compound  symmetry  system  method  volume [Å³ per atom]  experiment
SnVS₄  Cmmm  under an applied pressure of 3 GPa  DFT-PBEsol  19.5  -
Ti₃GeO₈  Cmmm  under biaxial strain of -2.4% in the (010) plane  GFN1-xTB (tight binding)  9.0  -
A15 Ti3Hg  Pm-3n  -  PET-OMat-S (machine-learned potential)  17.6  volume 17.44 Å³/atom (diffraction)
WMoP2As2  Cm  +2% uniaxial strain along [001]  PET-MAD-S 1.6 (machine-learned potential)  16.2  -